First-principles data

HSE06 run on Au6In2Sn [C2/m] finished: V/N = 19.8 Å³ per atom
r²SCAN run on Y3Hg4Al2 [C2/m] finished: V/N = 23.0 Å³ per atom
PET-OMat-S (machine-learned potential) run on Ba4CuAgAu2O8 [I4/mmm], under 10 GPa pressure finished: V/N = 16.4 Å³ per atom
PET-OMat-S (machine-learned potential) run on copper metavanadate [P-1], biaxially strained by -2.4% in the (001) plane finished: V/N = 13.3 Å³ per atom
GGA-PBEsol run on Ga2AlAs2Sb [P3m1] finished: V/N = 24.9 Å³ per atom
GGA-PBEsol run on InNi7O12 [Im-3] (remark: doubtful) finished: V/N = 8.9 Å³ per atom
GGA-PBEsol run on Ga4Al3P6As [R3m], biaxially strained by +1% in the (10-10) plane finished: V/N = 20.9 Å³ per atom
MACE-MPA-0 (machine-learned potential) run on Cu3TlS6 [Cmmm] finished: V/N = 19.3 Å³ per atom
SevenNet-0 (machine-learned potential) run on HfRhP [Pnma], biaxially strained by +1.5% in the (001) plane finished: V/N = 15.4 Å³ per atom
r²SCAN run on Cu3VSe4 [P-43m], started as Cmm2 finished: V/N = 21.8 Å³ per atom
rev-vdW-DF2 run on copper(II) metaarsenite [P4_2/mbc], biaxially strained by -0.75% in the (110) plane finished: V/N = 14.8 Å³ per atom; vs measured: unstrained CuAs2O4 (P42/mbc): volume 14.65 Å³/atom (diffraction)
r²SCAN run on ScAl6GaP8 [P3m1] finished: V/N = 21.1 Å³ per atom
rev-vdW-DF2 run on epsilon-indium monoselenide finished: V/N = 29.9 Å³ per atom
GGA-PBEsol run on chalcopyrite silver aluminium sulfide [I-42d], biaxially strained by +2% in the (100) plane finished: V/N = 21.0 Å³ per atom; vs measured: unstrained AgAlS2 (I-42d): volume 20.80 Å³/atom (diffraction)
N12 run on Ca4Ti3O10 [I4/mmm] finished: V/N = 11.6 Å³ per atom
HSE06 run on Rb2SnPbAsBi [Pm] finished: V/N = 38.4 Å³ per atom
BEEF-vdW run on CoTi2O4 [Fd-3m] (remark: doubtful) finished: V/N = 11.1 Å³ per atom
r²SCAN run on Zr2WGe2 [P4/mbm] finished: V/N = 17.8 Å³ per atom
r²SCAN run on HfAlPd6 [P4/mmm] finished: V/N = 15.2 Å³ per atom
LDA run on TiFeO3 [R3c] finished: V/N = 9.8 Å³ per atom; vs measured: TiFeO3 (R-3): volume 10.53 Å³/atom (diffraction)
PET-OMat-S (machine-learned potential) run on Ta2CrSi2C5 [P3m1] finished: V/N = 12.2 Å³ per atom
LDA run on NaMgSb [P4/nmm], [110] axis strained uniaxially by +2% finished: V/N = 25.9 Å³ per atom; vs measured: unstrained NaMgSb (P4/nmm): volume 27.57 Å³/atom (diffraction)
SevenNet-l3i5 (machine-learned potential) run on BaSc2B2O7 [Cmcm] finished: V/N = 14.0 Å³ per atom
rVV10 run on C17H22O5S [P1], under 1.5 GPa pressure finished: V/N = 8.2 Å³ per atom; vs measured: C17H22O5S (P1) at ambient pressure: volume 9.11 Å³/atom (100 K, diffraction)